Calculated properties

r2SCAN predicts that YbSi$_{3}$ (I4/mmm, tetragonal) has a lattice constant a of 7.143 Å and a lattice constant c of 10.67 Å. When it is measured, a = 7.166, c = 10.658 Å (293 K, Guinier powder X-ray diffraction).

optB88-vdW gives a (100)-oriented SrMn$_{2}$C$_{2}$ surface (I4/mmm, tetragonal) (thickness t = 3.5 Å) a density of states within about 0.2 eV of the Fermi level of 0.516 states/eV per atom, a spin polarisation near the Fermi level of 6.38 % and a largest spin moment on one atom of 1.293 μB.

rMS-RPBEl gives a (001) film of La8PdSn2 (about 13 Å thick (on the ordered crystal's own axes)) a density of states within about 0.2 eV of the Fermi level of 1.018 states/eV per atom.

r2SCAN gives an aluminum substitutional on germanium (site 7 of 7) in Pt$_{5}$Ni$_{3}$Ge$_{7}$Si (Pm, monoclinic) (site fraction 1/21) a substitution energy of -0.91 eV.

PBEsol gives the (100) surface of MnCoNi2 (I4/mmm) (3.5 Å film) a net moment of 1.77 μB per atom.

HSE06 gives a (100)-oriented Mg$_{2}$HgZn$_{2}$Te$_{5}$ surface (Imm2, orthorhombic) (thickness t = 4.4 Å) a calculated band gap of 3.00 eV.

r2SCAN predicts that a (100)-oriented Pt$_{8}$Sn surface (I4/mmm, tetragonal) (thickness t = 8.4 Å) has a mean distance to the nearest neighbour of 2.692 Å, a distance between the film's outermost nuclei of 6.885 Å and a shortest distance between two atoms of 2.667 Å.

BEEF-vdW predicts that N substituting for Se in La5GaSe4 (I4/m) (1 in 12) has a density of states within about 0.4 eV of the Fermi level of 0.542 states/eV per atom.

WC predicts that a (0001)-cut slab of FeCo$_{4}$ (film thickness ~8 Å, {111}-oriented with respect to the parent cubic axes, Ni in place of the outermost Co) has a work function of 4.00 eV.

HSE06 predicts that a neutral rhodium antisite on the germanium site in La$_{2}$Rh$_{3}$Ge (R$\bar{3}$m, rhombohedral) (relative to the pure elements, supercell of 24 atoms) (remark: doubtful: it includes the strain energy of another functional's geometry) has a defect formation energy of 1.09 eV.

PBEsol+DMFT gives V4AlSe8 (F-43m) a largest lasting moment of a d shell in the paramagnet of 1.037 μB, a largest instantaneous moment of a d shell of 2.067 μB and a mass enhancement of the quasiparticles of 2.455.

TASK predicts that a (100)-oriented SrTeF$_{6}$ surface (C2/m, monoclinic) (thickness t = 4.5 Å) has an ionization potential of 6.54 eV.